Pt5CuP in No. 123, +1.2% [100] uniaxial strain by LDA => volume 14.5 Å³ per atom
WZnAl2 in No. 139 by r2SCAN => volume 14.6 Å³ per atom
AlGa4NP4 in P1, -0.8% biaxial strain in the (001) plane by r2SCAN => volume 17.9 Å³ per atom
Rb2PbSe2 in No. 72 by HSE06 => volume 40.6 Å³ per atom
HfO2 in Pbcn, -1.5% uniaxial strain along [001] by MS-PBEl => volume 12.2 Å³ per atom; vs observed: unstrained HfO2 (P21/c): volume 11.53 Å³/atom (diffraction)
AgCuHgGeTe4 in No. 82, -0.8% [110] uniaxial strain by optPBE-vdW => volume 31.8 Å³ per atom
CaNiF6 in R-3 by MACE-MPA-0 (machine-learned potential) => volume 14.7 Å³ per atom
AgCuCoSn in No. 47 by r2SCAN => volume 14.8 Å³ per atom
Ba2Zr2N5 in No. 123 by LDA => volume 16.7 Å³ per atom
ordered Cd0.5Zn0.5GeAs2 in No. 82 by CHGNet 0.3.0 (machine-learned potential) => volume 25.2 Å³ per atom
NaP3O8 in No. 12, -1% [001] uniaxial strain by PBEsol => volume 11.2 Å³ per atom
ordered Hg0.75Mg0.25S0.5Se0.5 in No. 35 by PBEsol => volume 26.5 Å³ per atom
PuSi3 in No. 221 by MACE-MPA-0 (machine-learned potential) (remark: not the ground state) => volume 16.4 Å³ per atom
Sr2PtAuAl12 in No. 139 by AM05 => volume 19.9 Å³ per atom
Hf2Ir2Co2InGa in P-4m2, -1% biaxial strain in the (001) plane by PET-OMat-S (machine-learned potential) => volume 15.9 Å³ per atom
Pt2Al in No. 51, (100) biaxial strain, ε = -2% by MEAM (force field) => volume 14.2 Å³ per atom
Sr2ZrNi3Sb4 in No. 115 by HSE06 => volume 22.4 Å³ per atom
carbon dioxide in No. 136, starting from the P42/mnm structure by MACE-MPA-0+D3(BJ) (machine-learned potential) (remark: doubtful: it relaxed to a cell whose proportions differ from the given one's by over 8%) => volume 17.1 Å³ per atom; vs observed: CO2 (Pa-3): volume 14.82 Å³/atom (150 K, diffraction)
EuCu2Si2 in No. 139 by PBEsol => volume 15.9 Å³ per atom
GeSi3C3Sn in No. 156, -1% [0001] uniaxial strain by GFN1-xTB (tight binding) => volume 14.0 Å³ per atom
sodium bismuth titanate in No. 146, (0001) biaxial strain, ε = -2.4% by r2SCAN => volume 11.4 Å³ per atom
FePt3Co12 in No. 123 by PBEsol => volume 11.4 Å³ per atom
CaTiPb2O6 in No. 216 by PBEsol => volume 13.2 Å³ per atom
YZnAl in No. 194, (0001) biaxial strain, ε = -2.4% by r2SCAN => volume 20.2 Å³ per atom
NiAs-type NbS in P63/mmc, -0.75% uniaxial strain along [11-20] by HSE06 => volume 15.2 Å³ per atom; vs observed: unstrained NbS (P63/mmc): volume 15.42 Å³/atom (diffraction)
TaCo2Ni in No. 119 by EAM (force field) => volume 12.2 Å³ per atom
Al2TaC2 in No. 15 by PBEsol => volume 11.6 Å³ per atom
Ta2TiSiC4 in No. 156, P3m1 ordering, 10% unlike pairs by r2SCAN => volume 12.9 Å³ per atom
NaCa2Ga4 in No. 71, (100) biaxial strain, ε = -0.75% by PBEsol => volume 22.8 Å³ per atom
CaNiO2 in No. 123 by PET-OMat-S (machine-learned potential) => volume 11.9 Å³ per atom
PtNb2Se6 in No. 12, 1 GPa by rev-vdW-DF2 => volume 21.4 Å³ per atom
C12H12Cl4AuN2 in No. 2, 1.5 GPa by r²SCAN+D3(BJ) => volume 10.7 Å³ per atom